We ran r²SCAN on orthorhombic dimanganese boride in #70 and found that its largest atomic magnetic moment is 2.55 μB, its spontaneous magnetization is 0.00 T, its Fermi-level spin polarization magnitude is 0.00 % and its energy of the lowest non-ferromagnetic order relative to the ferromagnetic state is -316 meV per magnetic atom. When LiMnP₃O₉ in #188 is calculated with r²SCAN+U, the largest atomic magnetic moment is 4.34 μB, the spontaneous magnetization is 0.00 T and the energy of the lowest non-ferromagnetic order relative to the ferromagnetic state is -2 meV per magnetic atom. When Zn₇In₁₆VO₃₂ in #215 is calculated with r²SCANh (remark: the magnetic order is undecided), the largest atomic magnetic moment is 1.54 μB and the spontaneous magnetization is 0.03 T. When HfZrCu2Ga2 in Pmc21 is calculated with r²SCAN (remark: the magnetic order is undecided), the largest atomic magnetic moment is 0.13 μB, the spontaneous magnetization is 0.06 T, the Fermi-level spin polarization magnitude is 23 % and the energy of the lowest non-ferromagnetic order relative to the ferromagnetic state is 1 meV per magnetic atom. We ran r²SCAN on Cr₅S₈ in #12 (remark: the magnetic order is undecided) and found that its largest atomic magnetic moment is 2.60 μB, its spontaneous magnetization is 0.41 T, its Fermi-level spin polarization magnitude is 99 % and its energy of the lowest non-ferromagnetic order relative to the ferromagnetic state is 0.0 meV per magnetic atom. Experimentally, PrNi3 (R-3m) has a saturation moment per atom of 0.393 μB (probably not fully saturated). We ran r²SCAN on PuNi3-type PrNi₃ (remark: 4f moments left out; the magnetic order is undecided) and found that its largest atomic magnetic moment is 0.36 μB, its spontaneous magnetization is 0.10 T, its Fermi-level spin polarization magnitude is 39 % and its energy of the lowest non-ferromagnetic order relative to the ferromagnetic state is 1 meV per magnetic atom. When VNi8 in I4/mmm is calculated with r²SCAN, the largest atomic magnetic moment is 0.50 μB, the spontaneous magnetization is 0.35 T and the Fermi-level spin polarization magnitude is 64 %. We ran r²SCAN+U on CoSnF₆ in #148 and found that its largest atomic magnetic moment is 2.66 μB, its spontaneous magnetization is 0.00 T and its energy of the lowest non-ferromagnetic order relative to the ferromagnetic state is -1 meV per magnetic atom. We ran r²SCAN on NbCd₈Zn₇Si₁₆P₃₂ in #5 and found that its largest atomic magnetic moment is 1.27 μB and its spontaneous magnetization is 0.03 T. When HfMoO₄ in #12 is calculated with r²SCAN+U, the largest atomic magnetic moment is 1.15 μB, the spontaneous magnetization is 0.00 T and the energy of the lowest non-ferromagnetic order relative to the ferromagnetic state is -4 meV per magnetic atom. We ran r²SCAN on Mn₁₆Rh₁₅HgSi₁₆ in #8 and found that its largest atomic magnetic moment is 3.82 μB, its spontaneous magnetization is 1.05 T, its Fermi-level spin polarization magnitude is 32 % and its energy of the lowest non-ferromagnetic order relative to the ferromagnetic state is 15 meV per magnetic atom. When CaCrF₄ in #140 is calculated with GGA-PBEsol, the largest atomic magnetic moment is 2.97 μB, the spontaneous magnetization is 0.00 T and the energy of the lowest non-ferromagnetic order relative to the ferromagnetic state is -2 meV per magnetic atom. We ran r²SCAN on Nb₁₅CoB₁₆ in #35 and found that its largest atomic magnetic moment is 1.78 μB, its spontaneous magnetization is 0.00 T, its Fermi-level spin polarization magnitude is 0.00 % and its energy of the lowest non-ferromagnetic order relative to the ferromagnetic state is -33 meV per magnetic atom. We ran r²SCAN on Mn₃WS₆ in #146 (remark: the magnetic order is undecided) and found that its largest atomic magnetic moment is 4.11 μB, its spontaneous magnetization is 0.31 T and its energy of the lowest non-ferromagnetic order relative to the ferromagnetic state is -85 meV per magnetic atom. When Pr₅UN₆ in #12 is calculated with r²SCAN+rVV10 (remark: 4f moments left out), the largest atomic magnetic moment is 0.81 μB, the spontaneous magnetization is 0.05 T, the Fermi-level spin polarization magnitude is 1 % and the energy of the lowest non-ferromagnetic order relative to the ferromagnetic state is 7 meV per magnetic atom. We ran r²SCAN on Mn2Pd5Au5 in C2/m and found that its largest atomic magnetic moment is 4.27 μB, its spontaneous magnetization is 0.57 T, its Fermi-level spin polarization magnitude is 3 % and its energy of the lowest non-ferromagnetic order relative to the ferromagnetic state is 9 meV per magnetic atom. When La₇Y₂₄SnO₄₈ in #148 is calculated with HSE (remark: the magnetic order is undecided), the largest atomic magnetic moment is 0.19 μB and the spontaneous magnetization is 0.01 T. When Ca₂BiCrO₆ in #14 is calculated with r²SCAN+U, the largest atomic magnetic moment is 2.42 μB, the spontaneous magnetization is 0.00 T and the energy of the lowest non-ferromagnetic order relative to the ferromagnetic state is -1 meV per magnetic atom. We ran r²SCAN on HfCoGe in #62 and found that its largest atomic magnetic moment is 1.01 μB, its spontaneous magnetization is 0.24 T, its Fermi-level spin polarization magnitude is 18 % and its energy of the lowest non-ferromagnetic order relative to the ferromagnetic state is 9 meV per magnetic atom. We ran r²SCAN on CaCu₃MnRu₃O₁₂ in #148 and found that its largest atomic magnetic moment is 2.39 μB, its spontaneous magnetization is 0.35 T, its Fermi-level spin polarization magnitude is 100 % and its energy of the lowest non-ferromagnetic order relative to the ferromagnetic state is 24 meV per magnetic atom. When DyCo₂Ge₂ in #139 is calculated with r²SCAN (remark: 4f moments left out), the largest atomic magnetic moment is 0.90 μB, the spontaneous magnetization is 0.00 T, the Fermi-level spin polarization magnitude is 0.00 % and the energy of the lowest non-ferromagnetic order relative to the ferromagnetic state is -28 meV per magnetic atom. When GdIrGe in #62 is calculated with r²SCAN, the largest atomic magnetic moment is 7.07 μB, the spontaneous magnetization is 0.00 T, the Fermi-level spin polarization magnitude is 0.00 % and the energy of the lowest non-ferromagnetic order relative to the ferromagnetic state is -6 meV per magnetic atom. When strontium gadolinium tantalate in #14 is calculated with r²SCAN (remark: the magnetic order is undecided), the largest atomic magnetic moment is 6.84 μB, the spontaneous magnetization is 0.57 T and the energy of the lowest non-ferromagnetic order relative to the ferromagnetic state is 0.0 meV per magnetic atom. When CrVO4 (Cmcm) is measured, the ordered moment is 2.1 μB (powder, for Cr, 4.2 K, low-resolution neutron diffraction). We ran r²SCAN+U+rVV10 on alpha-MnMoO4-type CrVO4 in C2/m and found that its largest atomic magnetic moment is 2.32 μB, its spontaneous magnetization is 0.00 T and its energy of the lowest non-ferromagnetic order relative to the ferromagnetic state is -3 meV per magnetic atom. When Ca₆ScCr(BO₃)₆ in #148 is calculated with HSE (remark: the magnetic order is undecided), the largest atomic magnetic moment is 2.44 μB, the spontaneous magnetization is 0.10 T and the energy of the lowest non-ferromagnetic order relative to the ferromagnetic state is 0.0 meV per magnetic atom. When alpha-molybdenum pentachloride in #12 is calculated with r²SCAN+U+rVV10, the largest atomic magnetic moment is 0.76 μB, the spontaneous magnetization is 0.08 T and the energy of the lowest non-ferromagnetic order relative to the ferromagnetic state is 3 meV per magnetic atom. We ran r²SCAN+U+rVV10 on nickel perchlorate in #148 (remark: the magnetic order is undecided) and found that its largest atomic magnetic moment is 1.74 μB, its spontaneous magnetization is 0.17 T and its energy of the lowest non-ferromagnetic order relative to the ferromagnetic state is 0.0 meV per magnetic atom. We ran r²SCAN+rVV10 on Bi8WSb3S16Br4 in P-1 and found that its largest atomic magnetic moment is 1.54 μB, its spontaneous magnetization is 0.00 T and its energy of the lowest non-ferromagnetic order relative to the ferromagnetic state is -13 meV per magnetic atom. We ran r²SCAN on Mg₂Ru₃O₈ in #12 and found that its largest atomic magnetic moment is 1.21 μB, its spontaneous magnetization is 0.00 T and its energy of the lowest non-ferromagnetic order relative to the ferromagnetic state is -16 meV per magnetic atom. When ScCrO3 (Pnma) is measured, the ordered moment is 2.7 μB (for Cr, at 1.5 K, by neutron diffraction, on a powder). When scandium chromite in #161 is calculated with r²SCAN, the largest atomic magnetic moment is 2.34 μB, the spontaneous magnetization is 0.00 T and the energy of the lowest non-ferromagnetic order relative to the ferromagnetic state is -11 meV per magnetic atom. When GdCoSi₂ in #63 is calculated with r²SCAN, the largest atomic magnetic moment is 7.08 μB, the spontaneous magnetization is 0.00 T, the Fermi-level spin polarization magnitude is 0.00 % and the energy of the lowest non-ferromagnetic order relative to the ferromagnetic state is -12 meV per magnetic atom. We ran r²SCAN+rVV10 on Ta7S12 in C2/m (remark: the magnetic order is undecided) and found that its largest atomic magnetic moment is 0.44 μB, its spontaneous magnetization is 0.00 T, its Fermi-level spin polarization magnitude is 0.00 % and its energy of the lowest non-ferromagnetic order relative to the ferromagnetic state is 0.0 meV per magnetic atom.